{"formula": "orthorhombic NiGe", "sg": "Pnma", "xc": "GGA-PBEsol", "a-axis lattice constant [Å]": 5.321, "cell parameter along the b axis [Å]": 3.439, "c [Å]": 5.736, "crystallographic density D_x [g/cm3]": 8.311, "mean nearest-neighbor separation [Å]": 2.324, "shortest bond length from Ge to its first coordination sphere [Å]": 2.324, "observed": "a = 5.4, b = 3.45, c = 5.85 Å (powder, X-ray diffraction, on the paper's own axes)"}
{"formula": "tetragonal perovskite barium titanate", "case": "(001) plane strained biaxially by -1.5%", "xc": "GGA-PBEsol", "a-axis lattice constant [Å]": 3.900, "crystallographic density D_x [g/cm3]": 6.174, "mean nearest-neighbor separation [Å]": 2.070, "shortest bond length from O to its first coordination sphere [Å]": 1.835, "distance from oxygen to the furthest atom in its first coordination sphere [Å]": 1.958, "observed": "unstrained BaTiO3 (P4mm): density 5800 kg/m³ (literature input to plate model); unstrained BaTiO3 (tetragonal perovskite, P4mm): a = 3.99, c = 4.03 Å"}